First-principles data

We ran GW (G₀W₀@PBE) on GaScO3 [Pm-3m] and found that its theoretical band gap E_g is 2.69 eV. When unstrained ZnV2O6 (C2/m) is measured, the band gap is 2.09 eV (powder, diffuse reflectance). We ran B3LYP on brannerite-type zinc metavanadate (uniaxial [010] strain of -3.6%) and found that its theoretical band gap E_g is 4.12 eV. We ran DFT (LDA) on delta-Al3Pd2 and found that its theoretical band gap E_g is 0.00 eV. We ran DFT (LDA) on Cd5Zn5S2Te8 [Cm] (+2% biaxial strain in the (100) plane, other dimensions held) and found that its theoretical band gap E_g is 0.21 eV. When GeSi9 [R3m] ((0001) in-plane biaxial strain of -2.25%) is calculated with DFT-PBE, the theoretical band gap E_g is 0.34 eV. In the lab, HInO2 (Pmn21) shows an optical gap of 3.7 eV (at an unstated temperature, by diffuse reflectance, on a powder). We ran DFT-PBE on HInO2 [Pmn21] and found that its theoretical band gap E_g is 1.75 eV. We ran DFT-PBEsol on ScTaO4 (scandium orthotantalate) [P-4m2] (pressurized to 4.5 GPa) and found that its theoretical band gap E_g is 2.53 eV. When SnSiO4 [Cmmm] is calculated with DFT-HSE06, the theoretical band gap E_g is 3.66 eV.